Within r²SCAN0, rock-salt KF is found to have a computed least direct gap of 9.49 eV. As measured, it has a band gap of 10.8 eV (rock salt, mostly low-temperature values).
Within G₀W₀@r²SCAN, plus r²SCAN's shift by spin-orbit coupling, Cs2ZnSn3Se8 (P212121) (on the r2SCAN+rVV10 structure) is found to have a computed least direct gap of 2.40 eV. In the lab, it shows a band gap of 2.12 eV (orthorhombic).
antifluorite Na₂Se (Fm-3m) (after r2SCAN+rVV10 structural relaxation) was studied in r²SCAN0, where its computed least direct gap equals 4.02 eV.
Within r²SCAN0, GdScS₃ (Pnma) is found to have a computed least direct gap of 3.88 eV. Measurements on it find a band gap of 2.1 eV (optical band gap).
defect chalcopyrite ZnGa₂Se₄ (single point on the r2SCAN geometry) was studied in evGW0, where its computed least direct gap equals 3.04 eV. As measured, it has a band gap of 2.2 eV (defect chalcopyrite, 298 K, approximate).
Within revPBE+D3, calcite-type FeBO₃ (remark: D3 may have made this false) is found to have a computed least direct gap of 0.90 eV.
Li2MoO3(TeO3) (P21/c) (on the r2SCAN structure) was studied in HSE06, where its computed least direct gap equals 4.35 eV.
AgIO₃ (Pca2₁) (after r2SCAN+rVV10 structural relaxation) was studied in TASK, where its computed least direct gap equals 3.41 eV. Experiment gives it a band gap of 3.4 eV (approximate value).
Within G₀W₀@HSE06, BeTe (F-43m) (single point on the r2SCAN geometry) is found to have a computed least direct gap of 5.20 eV. Measurements on it find a smallest direct gap of 4.1 eV (zinc blende, 300 K, optical reflection).
rock-salt AgCl (Fm-3m) (single point on the r2SCAN geometry) was studied in DD-r²SCANH with spin-orbit coupling, where its computed least direct gap equals 5.37 eV. Experiment gives it a smallest direct gap of 5.15 eV.
berthierite (FeSb2S4) (Pnma) was studied in PBEsol, where its computed least direct gap equals 0.44 eV.
cerussite (PbCO₃) (Pnma) was studied in rev-vdW-DF2, where its computed least direct gap equals 3.33 eV. Experiment gives PbCO3 (Pnma) a band gap of 4.4 eV.
RbAuCl₄ (C2/c) was studied in r²SCAN+rVV10, where its computed least direct gap equals 2.15 eV.
In₂Te₃ (Imm2) (after r2SCAN+rVV10 structural relaxation) was studied in evGW0, where its computed least direct gap equals 1.27 eV. In the lab, In2Te3 (F-43m) shows a smallest direct gap of 1.14 eV (298 K).
NaAsS₂ (P2₁/c) was studied in HSE06+D3, where its computed least direct gap equals 2.26 eV. When it is measured, the band gap is 2.23 eV.
CdI2-type GeI2 (P-3m1) was studied in HSE06, where its computed least direct gap equals 2.95 eV. As measured, GeI2 (P-3m1) has a band gap of 2.59 eV (optical measurement).
chalcopyrite MnGeAs₂ (single point on the r2SCAN geometry) was studied in G₀W₀@HSE06, where its computed least direct gap equals 2.01 eV.
Within r²SCAN0, Ba6Al4(B6O13)(B6O14)(BO3)2 (P-1) (on the r2SCAN structure) is found to have a computed least direct gap of 7.31 eV.
delta-Y₂S₃ (single point on the r2SCAN geometry) was studied in DD-RSH-CAM with spin-orbit coupling, where its computed least direct gap equals 2.79 eV. In the lab, it shows a band gap of 2.58 eV (monoclinic).
CrC₆O₆ (Pnma) was studied in HSE06, where its computed least direct gap equals 5.00 eV.
ferberite (FeWO₄) (P2/c) (after r2SCAN+U structural relaxation) was studied in CAM-B3LYP, where its computed least direct gap equals 5.59 eV.
CaZnOS (P6₃mc) (single point on the r2SCAN geometry) was studied in PBE0, where its computed least direct gap equals 4.73 eV. Experiment gives it a band gap of 4.27 eV (powder, diffuse reflectance).
tetragonal CsO₂ (I4/mmm) was studied in B3LYP, where its computed least direct gap equals 2.70 eV.
Within HSE06 with spin-orbit coupling, wurtz-kesterite Li₂ZnSnSe₄ (single point on the r2SCAN geometry) is found to have a computed least direct gap of 2.46 eV. When it is measured, the band gap is 2.0 eV (powder, diffuse reflectance).
Within PBE, KBiSe2 (R-3m) is found to have a computed least direct gap of 1.47 eV. As measured, KBiSe2 (alloy, Fm-3m) has a band gap of 0.84 eV (diffuse reflectance).
NaB₁₅ (Imma) (single point on the r2SCAN geometry) was studied in HSE06 with spin-orbit coupling, where its computed least direct gap equals 0.46 eV.
Within DD-RSH-CAM with spin-orbit coupling, LaOBr (P4/nmm) (single point on the r2SCAN geometry) is found to have a computed least direct gap of 6.24 eV. Experiment gives it a band gap of 5.35 eV (powder, diffuse reflectance).
BaZnP₂O₇ (P-1) was studied in PBEsol, where its computed least direct gap equals 4.55 eV.
K₂ZnSn₂Se₆ (P4/ncc) (after r2SCAN+rVV10 structural relaxation) was studied in HSE06, where its computed least direct gap equals 2.54 eV.
Within MS2, rock-salt SrSe (Fm-3m) is found to have a computed least direct gap of 3.21 eV. When it is measured, the smallest direct gap is 4.47 eV (NaCl type, single crystal, 2 K, direct gap at X point).
Tl₃CuNb₂Se₁₂ (P2₁/c) (after r2SCAN+rVV10 structural relaxation) was studied in mBJ, where its computed least direct gap equals 1.28 eV.
Within vdW-DF2, delafossite CuGaO₂ is found to have a computed least direct gap of 1.21 eV. Experiment gives CuGaO2 (Pna21) an optical gap of 1.47 eV (at an unstated temperature, by diffuse reflectance, on a powder).